r2SCAN+U predicts that Mn2Fe4O9 (space group C2/c) has an average volume per atom of 10.2 Å³ per atom.
Experimentally, YVO3 (Pnma) has a volume of 11.14 Å³/atom (diffraction). DFT (r2SCAN) gives perovskite YVO3 (space group Pnma) an average volume per atom of 11.2 Å³ per atom.
r2SCAN+rVV10 predicts that Zn3NiTe5 (space group P1) has an average volume per atom of 27.0 Å³ per atom.
r2SCAN+rVV10 predicts that LaMg3InAs4 (space group P3m1) has an average volume per atom of 25.9 Å³ per atom.